First-principles data

| compound | space group | system | theory | remark | result | expt. |
|---|---|---|---|---|---|---|
| LuScNiO₄ | I4mm, #107 | - | DFT-PBEsol | - | atomic volume 11 Å³ per atom | - |
| LaMgBiSb | P4/nmm, #129 | - | DFT-PBEsol | - | near-Fermi-level density of states (DOS, window half-width ≈ 0.2 eV) 0.516 states/eV per atom | - |
| MgBeO₂ | P3m1, #156 | ε_[11̄00] = +1%, uniaxial | DFT-PBEsol | - | calculated E_gap 4.5 eV | - |
| GaAlP₂ | R3m, #160 | - | DFT-PBE | - | formation energy -0.5 eV atom⁻¹ | - |
| Gd₂Zn₂O₅ | C2/c, #15 | - | PBE+U | - | formation energy -2.8 eV atom⁻¹ | - |
| VN (vanadium(III) nitride) | P6₃mc, #186 | - | DFT-PBEsol | doubtful | formation energy -0.9 eV atom⁻¹ | VN (B1, Fm-3m): formation enthalpy -217.3 kJ/mol |
| ScPb₂NbO₆ | Pmm2, #25 | +1.6% [010] uniaxial strain, lateral dimensions fixed | DFT-PBEsol | - | energy relative to the unstrained structure 2.095 meV per atom; uniaxial stress (+ tensile, − compressive) 3.449 GPa | - |
| zinc-blende SiGe | F4̄3m, #216 | - | MACE-MPA-0 (machine-learned potential) | - | G_VRH 42.90 GPa; Hill-averaged Young's modulus 108.1 GPa; total-energy difference E − E_P6̄m2 15.15 meV per atom; Poisson's ratio (Voigt–Reuss–Hill average) 0.260; hardness (Vickers, empirical estimate) 6.478 GPa; v_L (polycrystal) 5.862 km/s | - |
| Cu₂InAlO₄ | P3̄m1, #164 | ε_[0001] = -1.5%, uniaxial | DFT-PBE | - | atomic volume 12 Å³ per atom | - |
| Fe₂Se₃O₉ | P6₃/m, #176 | - | DFT-r2SCAN | not the ground state | net magnetic moment μ 0.7 μB per atom | - |
| perovskite lutetium chromite | - | biaxially strained by +3% in the (001) plane | DFT-PBEsol | not the ground state | distance from Lu to its farthest first-shell neighbor 2.694 Å; out-of-plane strain normal to (001) -2.811 % | - |
| InAl₂As₂Sb | Imm2, #44 | - | DFT (LDA) | - | G_VRH 33.79 GPa; Hill-averaged Young's modulus 85.93 GPa | - |
| MnZn₃ | Pm3̄m, #221 | - | DFT (LDA) | not the ground state | atomic volume 13 Å³ per atom | volume 14.38 Å³/atom (diffraction) |
| Co2RuSi6 | P-3m1 | - | DFT-PBE | - | atomic volume 14 Å³ per atom | - |
| Pt8SiGe3 | P-6m2 | - | SevenNet-l3i5 (machine-learned potential) | doubtful: it relaxed to a cell whose proportions differ from the given one's by over 8% | formation energy -0.4 eV atom⁻¹ | - |
| HfZrO₄ (hafnium zirconate) | I4₁/a, #88 | - | SevenNet-0 (machine-learned potential) | - | total-energy difference E − E_R3̄m -26.03 meV per atom | - |
| Gd₂Ag₅Al₅ | Pmmm, #47 | - | PBE+U | - | a 4.444 Å; unit-cell parameter b 5.465 Å; lattice parameter c 9.605 Å | - |
| WMo₃S₄Se₄ | Cm, #8 | - | MACE-MPA-0+D3(BJ) (machine-learned potential) | - | atomic volume 19 Å³ per atom | - |
| ThCr₂B₆ | Immm, #71 | ε_[001] = -2%, uniaxial | SevenNet-l3i5 (machine-learned potential) | - | atomic volume 9 Å³ per atom | unstrained ThCr2B6 (Immm): volume 9.67 Å³/atom (diffraction) |
| B1 potassium fluoride | - | - | PBE+D4 | - | G_VRH 17.28 GPa; Hill-averaged Young's modulus 43.71 GPa; c11 65.48 GPa; c12 13.75 GPa; c44 13.12 GPa | shear modulus 16 GPa, Young's modulus 41 GPa, C11 65.6 GPa (NaCl structure, single crystal, 298 K, adiabatic, ultrasonic), C12 15 GPa (rocksalt), C44 12.32 GPa (cubic, single crystal, 295 K) |
| wurtzite indium monoantimonide | P6₃mc, #186 | - | WC | doubtful | G_VRH 18.06 GPa; Hill-averaged Young's modulus 47.56 GPa; c11 68.48 GPa; c12 35.90 GPa; c13 24.03 GPa; c33 83.46 GPa | InSb (F-43m): shear modulus 23 GPa (isotropic average); InSb (zincblende, F-43m): Young's modulus 61.9 GPa (isotropic polycrystal average) |
| MoGeSi | I4mm, #107 | biaxially strained by +2% in the (001) plane | PET-MAD-S 1.6 (machine-learned potential) | - | energy relative to the unstrained structure 15.05 meV per atom; average in-plane stress (tensile positive) 8.448 GPa | - |
| Fe₃PtNi₃ | R3m, #160 | - | DFT (LDA) | - | near-Fermi-level density of states (DOS, window half-width ≈ 0.2 eV) 0.996 states/eV per atom; spin polarization P close to the Fermi level -63.85 %; largest single-site spin moment (m_max) 2.721 μB | - |
| Nb₂WMoTe₈ | Pmm2, #25 | - | DFT-r2SCAN | - | calculated E_gap 0.0 eV | - |